Calculated properties

Formula  Symmetry  System  Method  Remark  Result  measured
ZnSiSb2  I-42d  -  DFT-PBEsol  -  frequency of the lowest Γ-point optical mode (negative values denote imaginary frequencies) 52.69 1/cm; lattice thermal conductivity at room temperature, averaged over x, y and z 17.98 W m-1 K-1; κL perpendicular to c at room temperature 17.99 W m-1 K-1; lattice contribution to the c-axis thermal conductivity at room temperature 17.95 W m-1 K-1; average lattice thermal conductivity of the isotopically pure crystal at room temperature 18.43 W m-1 K-1  -
trigonal Li3CeBi2  P-3m1, trigonal  -  hybrid DFT (HSE06)  -  V/N 23.9 A^3/atom  volume = 23.63 Å³/atom (200 K, diffraction)
tetragonal RaAgSF  P4/nmm, tetragonal  -  HISS  -  theoretical minimum direct band gap 2.726 eV; harmonic average of the effective mass of holes over crystal directions 0.817 m0; GH 25.48 GPa; VRH Young's modulus 66.12 GPa; C11 98.25 GPa; C12 28.40 GPa  -
hexagonal TiSe  P63/mmc, hexagonal  -1% uniaxial strain parallel to [0001]  hybrid DFT (HSE06)  without LO-TO splitting  highest phonon wavenumber at q = 0 (without LO–TO splitting) 285 1/cm  -
LiHSe  Cc  +0.8% uniaxial strain along [001]  PET-OMat-S (machine-learned potential)  -  frequency of the lowest Γ-point optical mode (negative values denote imaginary frequencies) 71.85 1/cm  -
Hf3NbCN3  Pm-3m  -  DFT-PBEsol  -  V/N 11.4 A^3/atom  -
cubic La3Ge  Pm-3m, cubic  -  PET-MAD-S 1.6 (machine-learned potential)  -  frequency of the lowest Γ-point optical mode (negative values denote imaginary frequencies) -39.95 1/cm  -
tetragonal AgAuZnSiSe4  I-4, tetragonal  -  r²SCAN-L  doubtful: the gap is so narrow that the bands may be inverted  electron band mass 0.07 m0  -
tetragonal AgIn2BiS2  I-4m2, tetragonal  -  DFT-PBEsol  -  C33 55.18 GPa; C44 12.20 GPa; ν_VRH 0.395; longitudinal wave velocity of the polycrystalline aggregate 3.302 km s⁻¹; shear sound speed (polycrystalline) 1.376 km s⁻¹; Debye characteristic temperature from elastic data 152.4 K  -
tetragonal HfGaSe  P4/nmm, tetragonal  -  SCAN  -  density of states within about 0.2 eV of the Fermi energy 0.435 states/eV per atom  -
CdZnSnSe4  I-4  -  mBEEF  -  V/N 28.5 A^3/atom  -
Ta4CN3  Pm  -  hybrid DFT (HSE06)  -  ΔEf -0.83 eV per atom  -
ScIn2AlN4  Amm2  at 5 GPa  PBEsol on HSE06 bands+SOC  -  isotropic average of the electron mobility at room temperature 902.9 cm²/(V s); orientation-averaged mobility of holes at room temperature 17.71 cm²/(V s)  -
Sr2CoO2Cl2  I4/mmm  -  HISS  -  maximum site-projected spin moment 2.665 Bohr magnetons  -
tetragonal NaHS  I4/m, tetragonal  biaxial ε∥ = +2.4%, (001) plane  DFT (r2SCAN)  -  static k value 9.2  -
rhombohedral Pb5STe4  R-3m, rhombohedral  -  MACE-MPA-0 (machine-learned potential)  -  V/N 33.7 A^3/atom  -
rhombohedral Ni2Ag3  R-3m, rhombohedral  -  DFT-PBEsol  -  density of states within about 0.2 eV of the Fermi energy 0.809 states/eV per atom; spin polarization near EF -34.51 %; GH 52.79 GPa; VRH Young's modulus 141.9 GPa; C11 246.0 GPa; C12 118.8 GPa  -
MgFe2SiP  I4mm  -  DFT (r2SCAN)  without LO-TO splitting  highest phonon wavenumber at q = 0 (without LO–TO splitting) 457 1/cm  -
C15 TiCo2  Fd-3m, cubic  -  DFT (r2SCAN)  -  frequency of the lowest Γ-point optical mode (negative values denote imaginary frequencies) 16.73 1/cm  -
orthorhombic Ba2Au4ZnGaIn2  C222, orthorhombic  biaxial ε∥ = -1%, (001) plane  DFT (r2SCAN)  -  a 6.367 Å; unit-cell edge length b 11.70 Å; c lattice constant 6.608 Å; volumetric mass density 9.627 g/cc; mean NN distance 2.882 Å; distance from gallium to the closest atom in its first coordination shell 2.726 Å  -
orthorhombic VMo3  Immm, orthorhombic  -  hybrid DFT (HSE06)  -  shear sound speed (polycrystalline) 3.520 km s⁻¹; Debye characteristic temperature from elastic data 477.7 K  -
Tl2GaAl2N5  I-4m2  -  PET-OMAD-S+D3(BJ) (machine-learned potential)  -  V/N 12.8 A^3/atom  -
monoclinic MgZnSi2As4  Pc, monoclinic  -  hybrid DFT (HSE06)  -  ΔEf -0.33 eV per atom  -
trigonal Ga5AlAs4Bi2  P3m1, trigonal  -  DFT-PBEsol  -  C44 23.23 GPa; ν_VRH 0.296; longitudinal wave velocity of the polycrystalline aggregate 3.949 km s⁻¹; shear sound speed (polycrystalline) 2.126 km s⁻¹; Debye characteristic temperature from elastic data 240.1 K  -